First-principles data

PBEsol predicts that the B1 InN (001) surface (9.3 Å thick film) has a mean distance to the nearest neighbour of 2.305 Å, a distance between the film's outermost nuclei of 6.948 Å and a shortest distance between two atoms of 2.301 Å.

When MnSe2O6 (P21/c) is measured, a = 5.061, b = 6.66 Å (single crystal, single-crystal X-ray diffraction, on the paper's own axes). r2SCAN predicts that MnSe2O6 (P21/c) has a lattice constant a of 5.075 Å, a lattice constant b of 6.774 Å, a lattice constant c of 8.809 Å and a β of the conventional cell of 124.3 °.

PBE gives the (110) surface of TiWRu2 (P4/mmm) (8.4 Å film) a density of states within about 0.2 eV of the Fermi level of 0.918 states/eV per atom.

PBE+D3(BJ) predicts that neutral Va_Sb (site 1 of 3) in BiSb₃Te₆ (Cm) (periodic cell with 30 atoms) (remark: doubtful) has a net spin moment of the cell of 0.360 μB and a largest spin moment on one atom of 0.026 μB.

PBEsol gives the (11-20) facet of copper iron selenide (CuFeSe₂) (P3m1) (3.9 Å thick film) a work function of 5.2 eV.

PBEsol predicts that Bi substituting for S (site 1 of 3) in In4SeS3 (Pm) (1 in 12) has a lattice constant a of 4.363 Å, a lattice constant b of 4.037 Å, a lattice constant c of 10.93 Å, a mean distance from the doped site to its 3 nearest neighbours of 2.879 Å and a change in volume per atom of 1.111 %.

r2SCAN predicts that the (010) facet of tantalum vanadium oxide (TaVO₅) (P2₁/m) (9.3 Å thick film) (remark: doubtful: it includes the strain energy of another functional's geometry) has a surface energy of 0.8 J/m².

rev-vdW-DF2+U gives manganese iron chloride (MnFeCl₄) (C2/m) a largest spin moment on one atom of 4.611 μB.

Measurements on Ga5P4As (alloy, F-43m) find a band gap of 2.2 eV (300 K). PBEsol predicts that Ga₅P₄As (Imm2) has a calculated widest gap near the Fermi level of 1.340 eV and a calculated gap between filled and empty levels of 1.340 eV.

PBEsol gives the (0001) surface of Ni2In3 (P-3m1) (10.6 Å film) a mean distance to the nearest neighbour of 2.616 Å, a distance between the film's outermost nuclei of 8.938 Å and a shortest distance between two atoms of 2.595 Å.

PBE gives the Ga₃AsSb₂ (11-20) surface (P3m1) (4.2 Å thick film) (remark: doubtful: it includes the strain energy of another functional's geometry) a surface energy of 0.4 J/m².

PET-OMat-S (machine-learned potential) predicts that neutral Te_Pt (site 1 of 4) in Pt₄Se₅Te₃ (P3m1) (36-atom supercell, elemental reference states) (remark: doubtful: it includes the strain energy of another functional's geometry) has a formation energy of 2.2 eV.

PBEsol gives neutral Va_Sb in NaCl-type LaSb (periodic cell with 32 atoms) a density of states within about 0.4 eV of the Fermi level of 0.330 states/eV per atom.

Measurements on CsSbP2O8 (P-3) find a = 4.825, c = 9.226 Å (293 K, diffraction). r2SCAN predicts that CsSbP₂O₈ (P-3) has a lattice constant a of 4.846 Å and a lattice constant c of 9.242 Å.

PBE gives the HfSiO₄ (110) surface (I4₁/amd) (7.0 Å thick film) an ionization energy of 7.8 eV.

PBEsol gives the HfTiGe₂Si₂ (110) surface (F222) (6.5 Å thick film) a work function of 4.6 eV.

PBE gives In3Al2As2Sb3 (Imm2) (remark: doubtful) a shear modulus (Hill average) of 24.82 GPa, a Young's modulus (Hill average) of 63.06 GPa, a Poisson's ratio (Hill average) of 0.271, a Vickers hardness (empirical estimate) of 3.747 GPa, a longitudinal speed of sound in a polycrystal of 4.021 km/s and a transverse speed of sound in a polycrystal of 2.255 km/s.

PBE predicts that the (11-20) surface of Zr2AlC MAX phase (P63/mmc) (6.6 Å film) has a density of states within about 0.2 eV of the Fermi level of 0.654 states/eV per atom.

PBE predicts that the (100) surface of TiNbO4 (I-4m2) (3.9 Å film) has a work function of 4.0 eV.

PBE gives hafnium titanium sulfide (HfTiS₄) (Pc) (remark: without LO-TO splitting) a highest zone-center phonon of 395 cm⁻¹.

PBE predicts that the chalcopyrite AgAlSe₂ (110) surface (10.7 Å thick film) has an ionization energy of 5.8 eV.

LDA gives the GeSiO₄ (110) surface (C222₁) (15.0 Å thick film) an electron affinity of 4.3 eV.

PBEsol gives a (100) film of TaWO4 (about 10 Å thick ({110} on the underlying tetragonal axes), with S for the outermost O) a density of states within about 0.2 eV of the Fermi level of 0.463 states/eV per atom.

r2SCAN predicts that Pb4Hf2TiSnO12 (I4mm) has a volume of 14 Å³ per atom.

MS2 predicts that GaAl2As3 (Immm) has a formation energy of -0.2 eV per atom.

MACE-MPA-0 (machine-learned potential) predicts that MgHg3S3O (P3m1) has a shear modulus (Hill average) of 12.67 GPa, a Young's modulus (Hill average) of 35.29 GPa, an elastic constant C11 of 69.50 GPa, an elastic constant C12 of 46.33 GPa, an elastic constant C13 of 44.62 GPa and an elastic constant C33 of 89.09 GPa.

PBE gives TlGaSeS (Fmmm) a volume of 27 Å³ per atom.

When SnSe2 (P-3m1) is measured, the electron affinity is 5.18 eV (n-type). r2SCAN+rVV10 gives a 2D sheet of CdI2-type SnSe₂ (2-layer stack) an electron affinity of 5.3 eV.

PBEsol gives the PtNiGeSi (110) surface (Pmc2₁) (9.1 Å thick film) a surface energy of 1.3 J/m².

Experiment gives SnS (Pnma) a smallest direct gap of 1.3 eV (orthorhombic, approximate). HSE06@PBE gives tin sulfide (SnS) (Pnma) a calculated smallest direct gap of 1.284 eV.

As measured, K2PtC2 (P-3m1) has a = 5.123 Å (298 K, neutron powder diffraction). r2SCAN predicts that potassium platinum carbide (K₂PtC₂) (P-3m1) has a lattice constant a of 5.137 Å, a lattice constant c of 5.198 Å, a density of 4.156 g/cm³, a mean distance to the nearest neighbour of 2.105 Å and a shortest distance between two atoms of 1.269 Å.

PBE predicts that AlTaN₂O (Cc) has a shortest distance between two atoms of 1.773 Å.